Calculated properties

Within GGA-PBEsol, CoNiGeSi in Pmm2, orthorhombic ((010) biaxial strain, ε∥ = +2.4%, ε⊥ = 0) is found to have a mean distance to the nearest neighbour of 2.396 Å, a shortest distance from Ni to its first shell of neighbours of 2.399 Å and a longest distance from Ni to its first shell of neighbours of 2.443 Å. Within LDA, Ag3Cu2NiSn2 in Pmm2, orthorhombic ((010) biaxial strain, ε∥ = -1.5%, ε⊥ = 0) (remark: doubtful) is found to have an energy relative to the unstrained cell of 6.657 meV/atom. Within PET-OMat-S (machine-learned potential), MgMn2S4 in Fd-3m (-3% uniaxial strain along [110]) is found to have an energy relative to the unstrained cell of -8.501 meV/atom and a uniaxial stress, positive in tension of 1.426 GPa. Ba2SnTiO6 in Amm2 (+0.5% biaxial strain in the (001) plane) was studied in rigid-ion Morse (force field) (remark: doubtful), where its energy relative to the unstrained cell equals 0.685 meV/atom and its mean in-plane stress, positive in tension equals 1.609 GPa. LaPd5 in P6/mmm, hexagonal was studied in PET-OMat-S (machine-learned potential), where its volume equals 18.8 Å³/atom. In the lab, it shows a volume of 17.97 Å³/atom (diffraction). TaV2MoCN3 in P3m1, trigonal (+1.2% isotropic strain within the (0001) plane) was studied in MACE-MPA-0 (machine-learned potential), where its energy relative to the unstrained cell equals 5.189 meV/atom and its mean in-plane stress, positive in tension equals 6.886 GPa. Within r2SCAN+D3(BJ), ordered W0.5Mo0.5Se2 in P-6m2, hexagonal is found to have a hole mass (harmonic mean over directions) of 0.868 m_e. B2 AlCo in Pm-3m was studied in GGA-PBEsol, where its bulk modulus equals 194 GPa. As measured, it has a bulk modulus of 162 GPa (CsCl type). Cu2CoAl in P-3m1 (+0.75% uniaxial strain along [0001]) was studied in EAM (force field), where its energy relative to the unstrained cell equals 0.301 meV/atom and its uniaxial stress, positive in tension equals 0.997 GPa. TaW2MoSe8 in Pmm2, orthorhombic (+2% isotropic strain within the (010) plane) was studied in PBE+D3(BJ), where its longest distance from Se to its first shell of neighbours equals 2.593 Å and its strain normal to the (010) plane equals -0.668 %. Within r²SCAN, ZrHfCN in Cm (+3% biaxial strain in the (010) plane) is found to have a volume of 12.8 Å³/atom. Within PBE+D3(BJ), AlBNSb in P-6m2, hexagonal (remark: doubtful) is found to have a lowest optical phonon at the zone centre (negative if imaginary) of -255.4 cm⁻¹.